First-principles data

r²SCAN+U gives K2Fe5Ge6O19(OH)3 [P3] a density of 4.93 g/cm^3 and an energy above the convex hull of competing phases of 44 meV atom⁻¹. r²SCAN+rVV10 gives Al3 As2 Sb1 [Imm2, no. 44] a magnetic moment per atom of 0.0 μB/atom. r²SCAN+rVV10 gives As3 Sc1 Se6 [P-1, no. 2] a magnetic moment per atom of 0.0 μB/atom. r²SCAN gives O10 Y6 [C2/m, no. 12] a ΔEf of -3.6 eV/atom. r²SCAN predicts that HfZn [Pm-3m] has a density of 11.48 g/cm^3, an energy above the convex hull of competing phases of 11 meV atom⁻¹, a cohesive energy (E_coh) of 4.15 eV/atom and a density of states at the Fermi energy of 0.23 per eV per atom. r²SCAN gives Ba3La2Sb4 [P21/c] a ΔEf of -1.4 eV/atom. r²SCAN gives the (10-13) surface plane of niobium manganese phosphide NbMn4P5 [P-6m2, no. 187] (remark: perhaps lowered by a distortion) a surface energy per unit area of 1.4 J m-2. r²SCAN+rVV10 predicts that the barium zinc oxide Ba3Zn2O5 [P21/m, no. 11] has a ΔEf of -2.4 eV/atom. r²SCAN predicts that the (310) surface of TiFeAl2 [I4/mmm] (remark: perhaps lowered by a distortion) has a surface energy per unit area of 1.7 J m-2. vdW-DF3-opt2 predicts that β-SnSe has a theoretical direct band gap of 0.29 eV. When SnSe (orthorhombic layered Pmcn, Pnma) is measured, the smallest direct gap is 1.05 eV (300 K, polarised white-light reflection/transmission). PBEsol+DMFT at 600 K with a fixed double counting predicts that CrRu2Rh2 [I4/mmm] has a smaller of the magnetic-ion shares of the valence and conduction band edge states in DMFT, taken as 0 when no gap exists or a wide band sets it of 0.00 %. r²SCAN predicts that the platinum aluminum oxide PtAlO2 [R-3m, no. 166] has an atomic volume of 10 Å³/atom.